First-principles data

Formula; Space group; Case; Theory; Remark; Result; expt.
BaCuTe2; I-4m2, No. 119; -; PBEsol; -; E_form -0.86 eV per atom; -
SnGe2; I4_1/amd, No. 141; -; PBEsol; -; atomic volume 26.7 Å3/atom; -
In2GeS; I-42d, No. 122; -; HISS; -; atomic volume 27.2 Å3/atom; -
Ni3Sn; Pm-3m, No. 221; lattice fixed to that of Ni3Ga; mBEEF; -; "mean density of states in a window of roughly ±0.2 eV centred on EF 0.531 states/eV per atom; avg. Fermi velocity vF 1.805 10⁵ m/s; degree of spin polarisation around EF -24.29 %; max. atomic spin moment ms 0.042 μB"; -
LaBi2O4Br; P4/mmm, No. 123; -; HSE06; -; calculated smallest direct gap 2.883 eV; -
AgMgAlTe3; Cm, No. 8; -; r2SCAN; -; "ρ_calc 4.713 g/cm3; mean nearest-neighbor separation 2.669 Å; unit cell dimension a 14.85 Å; length of lattice vector b 4.428 Å; c 6.443 Å; ∠(a, c) of the conventional cell 115.6 degrees"; -
LaIrAl3; I4mm, No. 107; lattice fixed to that of LaIrGa3; HSE06; -; mean density of states in a window of roughly ±0.2 eV centred on EF 0.528 states/eV per atom; -
AlB2-type TiB2; P6/mmm; -; PBEsol+DMFT; -; "largest persistent d-electron local moment in the paramagnet 0.000 μB; largest instantaneous d-shell magnetic moment 1.552 μB; effective mass enhancement 1.084"; -
CsKHgF6; P3m1, No. 156; lattice fixed to that of CsRbHgF6; r2SCAN; doubtful: the average over energy may be far from the value at the Fermi level itself, and can even change the other way; mean density of states in a window of roughly ±0.2 eV centred on EF 1.036 states/eV per atom; -
Al3BN2P2; P-4m2, No. 115; (001) plane strained biaxially by +0.8%; r2SCAN; without LO-TO splitting; highest optical phonon frequency at Γ 721 cm^-1; -
ordered Hg0.25Cd0.75Se; P-43m, No. 215; -; PBEsol; doubtful: the gap is so narrow that the bands may be crossed or inverted; calculated smallest direct gap 0.081 eV; -
ordered Ge0.2Si0.8C; I-4m2, No. 119; -; GFN1-xTB (tight binding); -; Debye temperature ΘD from the average sound velocity 890.5 K; -
yttrium fluoroselenide (YSeF); P4/nmm, No. 129; -; SevenNet-l3i5 (machine-learned potential); -; "modulus of rigidity (Hill average) 40.96 GPa; Hill Young's modulus EH 107.6 GPa; c11 148.3 GPa; c12 86.17 GPa; c13 68.79 GPa; c33 127.1 GPa"; -
Ag2HgSiTeSe3; Pmn2_1, No. 31; -; HSE06; -; calculated energy band gap 0.79 eV; -
zinc-blende ZnO; -; -; GW (G₀W₀@PBE); -; calculated energy band gap 1.80 eV; band gap = 3.27 eV (zinc blende)
In7PAs6; R3m; +1% uniaxial strain along [11-20]; SevenNet-0+D3(BJ) (machine-learned potential); -; atomic volume 28.0 Å3/atom; -
BeCdSn2SbAs3; Cm, No. 8; (001) biaxial strain, ε∥ = -3.6%, ε⊥ = 0; HISS; -; "calculated smallest direct gap 0.927 eV; elastic strain energy 33.61 meV atom⁻¹; mean in-plane normal stress in the tension-positive convention -6.208 GPa"; -
Zn2CdHgS3Se; Pm, No. 6; (001) plane strained biaxially by +2.4%; Stillinger-Weber (force field); without LO-TO splitting; highest optical phonon frequency at Γ 426 cm^-1; -
KCuO; I4/mmm, No. 139; (001) plane strained biaxially by -3%; SevenNet-l3i5 (machine-learned potential); without LO-TO splitting; highest optical phonon frequency at Γ 606 cm^-1; -
SrCa2TeSe2; Cm, No. 8; -; PET-OMat-S (machine-learned potential); -; "modulus of rigidity (Hill average) 26.47 GPa; Hill Young's modulus EH 65.30 GPa; Γ-point frequency of the computational cell's topmost phonon branch 235.3 cm^-1; alloy formation enthalpy from the P-3m1 parent compounds SrCa2Te3 and SrCa2Se3 21.51 meV atom⁻¹; νH 0.234; vL (polycrystal) 4.281 km s⁻¹"; -
RbBaSrO6I; R3, No. 146; -; LDA; -; calculated energy band gap 2.18 eV; -
Cs2K2GaI5; C2, No. 5; -; r2SCAN; -; E_form -1.55 eV per atom; -
BaCa2I4Br2; C2, No. 5; -; r2SCAN+D4; doubtful; conduction-band effective mass 0.77 mₑ; -
KLi2F3; Immm, No. 71; (010) plane strained biaxially by +0.8%; GW (G₀W₀@HSE06); -; calculated smallest direct gap 11.81 eV; -
Sc4As3Se; Pm-3m, No. 221; -; PET-OMAD-S (machine-learned potential); -; "modulus of rigidity (Hill average) 53.66 GPa; Hill Young's modulus EH 134.2 GPa; c11 213.4 GPa; c12 27.79 GPa; c44 36.57 GPa; νH 0.251"; -
Sc2Co3Ir3B4; Cmmm, No. 65; -; PET-OMat-S (machine-learned potential); -; "modulus of rigidity (Hill average) 109.0 GPa; Hill Young's modulus EH 283.5 GPa; Γ-point frequency of the computational cell's topmost phonon branch 808.4 cm^-1; νH 0.301; vL (polycrystal) 6.071 km s⁻¹; speed of sound (shear waves, polycrystal) 3.239 km s⁻¹"; -
h-MgO; P63/mmc; -; PBEsol; without LO-TO splitting; highest optical phonon frequency at Γ 538 cm^-1; MgO (rocksalt, Fm-3m): highest zone-centre phonon = 401 cm⁻¹ (powder, IR absorption)
Y2Ag2Se3S; Cm, No. 8; at p = 2 GPa; HISS; -; calculated energy band gap 2.97 eV; -
MgCu2Se2; P-3m1, No. 164; -; PBEsol; -; "directional harmonic mean hole mass ⟨1/mh*⟩⁻¹ 0.592 mₑ; modulus of rigidity (Hill average) 32.18 GPa; Hill Young's modulus EH 84.87 GPa; c11 119.4 GPa; c12 63.66 GPa"; -
Ir2FeNi; I-4m2; -; HSE06; -; net magnetic moment μ 1.11 μB/atom; -
ordered Mg0.5Hg0.5S; P-4m2, No. 115; at p = 2 GPa; PBE0@PBE; -; calculated smallest direct gap 2.911 eV; -
Co5Pd; P-3m1, No. 164; at p = 10 GPa; r2SCAN; -; atomic volume 11.1 Å3/atom; -